First-principles data

With DFT (r2SCAN), we obtain for MgMoAu2 [P4/mmm] an average v_F of 5.716 10⁵ m/s.
With HSE12s, we obtain for Ni2AgIn [P4/mmm, tetragonal] (remark: doubtful) an average v_F of 5.236 10⁵ m/s.
Calculations on AuSnAs [P3m1] with rMS-RPBEl (remark: doubtful) yield an average v_F of 10.13 10⁵ m/s.
Calculations on ordered HgGa0.5Al0.5 [C2/m, monoclinic] with r2SCAN+SOC (remark: doubtful) yield an average v_F of 11.61 10⁵ m/s.
With AM05, we obtain for ordered W0.5Mo0.5Co [Cmmm, orthorhombic] (remark: doubtful) an average v_F of 4.383 10⁵ m/s.
With DFT (r2SCAN), we obtain for CaCd2In [Fm-3m] (remark: doubtful) an average v_F of 10.93 10⁵ m/s.
With hybrid DFT (HSE06), we obtain for AgGe [Cmcm, orthorhombic] (remark: doubtful) an average v_F of 8.970 10⁵ m/s.
With DFT-PBEsol, we obtain for hcp Cd (uniaxial [11-20] strain of -0.75%) (remark: doubtful) an average v_F of 11.78 10⁵ m/s.
With MS1, we obtain for NiF3 [Pm-3m, cubic] (keeping the TiF3 lattice) an average v_F of 4.939 10⁵ m/s and a spin polarization ratio near the Fermi energy of 93.79 %.
Calculations on NiAs-type ScTe (uniaxially strained by +2% along [1-100], zero transverse strain) with AM05 (remark: doubtful) yield an average v_F of 2.841 10⁵ m/s.
Calculations on NbGa [Cmcm, orthorhombic] (biaxially strained by -1.5% in the (010) plane, cell otherwise fixed) with hybrid DFT (HSE06) yield an average v_F of 4.953 10⁵ m/s, a ΔE vs. the undeformed cell of 9.790 meV/atom and a ⟨σ_∥⟩ (tension positive) of -6.617 GPa.
Calculations on Nb2TiNi [P4mm, tetragonal] with hybrid DFT (HSE06) (remark: doubtful) yield an average v_F of 2.772 10⁵ m/s.
Calculations on ZrGa2Al [P4/mmm, tetragonal] with hybrid DFT (HSE06) (remark: doubtful) yield an average v_F of 7.634 10⁵ m/s.
Calculations on Sc2RuIn [P4/mmm, tetragonal] with DFT-PBEsol (remark: doubtful) yield an average v_F of 5.361 10⁵ m/s.
Calculations on Ni2AuCu [Cmmm, orthorhombic] with DFT-PBEsol (remark: doubtful) yield an average v_F of 2.440 10⁵ m/s.
With DFT-PBEsol, we obtain for Ti3Sn [Pm-3m, cubic] (uniaxially strained by +1% along [111], zero transverse strain) (remark: doubtful) an average v_F of 1.888 10⁵ m/s.
Calculations on HfZrMo2 [Fm-3m] with MGGAC yield an average v_F of 4.292 10⁵ m/s.
Calculations on Pd3Ag [Pm-3m, cubic] (-2.25% equibiaxial strain in (001)) with MN12-SX (remark: doubtful) yield an average v_F of 6.413 10⁵ m/s.
With DFT (r2SCAN), we obtain for SrPd [R-3m, rhombohedral] (remark: doubtful) an average v_F of 2.988 10⁵ m/s.
Calculations on LuAlSn [P-6m2, hexagonal] with DFT (r2SCAN) (remark: doubtful) yield an average v_F of 6.510 10⁵ m/s.
With rev-vdW-DF2, we obtain for L12 Ag3Mg (remark: doubtful) an average v_F of 12.08 10⁵ m/s.
With rVV10, we obtain for B2 MnPd [Pm-3m, cubic] ([110], [001] shear strain component = +3.6%) (remark: not the ground state; doubtful) an average v_F of 4.789 10⁵ m/s.
Calculations on Ti2ZrC [C2/m, monoclinic] with DFT (r2SCAN) (remark: doubtful) yield an average v_F of 2.321 10⁵ m/s.
Calculations on Y2InSi [Amm2, orthorhombic] with DFT-PBEsol (remark: doubtful) yield an average v_F of 3.347 10⁵ m/s.
Calculations on TiMg [P4/nmm, tetragonal] with DFT (r2SCAN) (remark: doubtful) yield an average v_F of 3.204 10⁵ m/s.
Calculations on Mg3Al [Pm-3m] with DFT (r2SCAN) (remark: doubtful) yield an average v_F of 10.36 10⁵ m/s.
With DFT-PBEsol, we obtain for MgScPtRh [F-43m, cubic] an average v_F of 4.144 10⁵ m/s, an isotropic shear modulus μ (Hill approximation) of 40.07 GPa, a Hill-averaged Young's modulus of 110.1 GPa, a C11 of 164.9 GPa, a C12 of 135.0 GPa and a C44 of 75.53 GPa.
With DFT-PBEsol, we obtain for Y2TeSe [R3m] (remark: doubtful) an average v_F of 3.034 10⁵ m/s.
Calculations on CuP [Cmcm, orthorhombic] (keeping the RuP lattice) with rev-vdW-DF2 (remark: doubtful) yield an average v_F of 7.057 10⁵ m/s.
With HISS, we obtain for Sc2AuIn [P4/mmm] (remark: doubtful) an average v_F of 6.890 10⁵ m/s.
With DFT (r2SCAN), we obtain for B19 TiAu [Pmma] (+1.5% biaxial strain in the (001) plane) an average v_F of 3.674 10⁵ m/s, a spin polarization ratio near the Fermi energy of 6.57 %, a maximum atom-resolved spin moment of 1.018 μB, a ΔE vs. the undeformed cell of 5.083 meV/atom and a ⟨σ_∥⟩ (tension positive) of 3.040 GPa. In the lab, unstrained TiAu (orthorhombic Pmma) shows an ordered moment of 0.15 μB (for Ti, neutron diffraction).
Calculations on La2GaSe [R-3m, rhombohedral] with hybrid DFT (HSE06) (remark: doubtful) yield an average v_F of 5.778 10⁵ m/s.